Simulation summary

Formula, Space group, Method, Calculated band gap [eV], measured
KVO2(SO4)·H2O, P212121, HSE06, 3.1, -
titanite-type CaGe2O5, C2/c, GW (G₀W₀@r2SCAN), 5.5, -
Ca3Ga4Ge4, Immm, r²SCAN, 0.0, -
La2PtSe, P63/mmc, r2SCAN+rVV10, 0.0, -
F6FrInMn, Imma, HSE06, 3.4, -
HfO5Y2, Pnma, HSE06, 5.3, -
Co2LiP2Pu, P-3m1, HSE06, 0.0, -
AuNiSc2, Fm-3m, r²SCAN, 0.0, -
NiPtAs4, P21/c, HSE06, 0.0, -
AgBa2O6Pu, C2/m, HSE06, 2.3, -
hexagonal elpasolite AlCs2F6Na, R-3m, GW (G₀W₀@r2SCAN), 11.7, -
Br2Mg2Se, R-3m, HSE06, 4.0, -
alpha-gallium orthophosphate, -, GW (G₀W₀@r2SCAN), 8.3, band gap 7.1 eV
SrF3, P21/m, HSE06, 4.0, -
Bi3SnSe6, P21/m, r2SCAN+rVV10, 0.0, -
Ga4Mg3Rh2, C2/m, r²SCAN, 0.0, -
RaTe2, I4/mcm, HSE06, 1.2, -
AtEuNiO6, P312, HSE06, 1.9, -
B2Ca3S6, C2/c, HSE06, 3.2, -
K7NbO24S6, R-3, HSE06, 4.5, -
AuAlTe2, I-42m, HSE06, 1.9, -
NaInP2S7, C2, HSE06, 3.0, -
YbCd(OH)2Br2, P3m1, HSE06, 0.4, -
CaCu2O4, Pbcm, HSE06, 2.2, -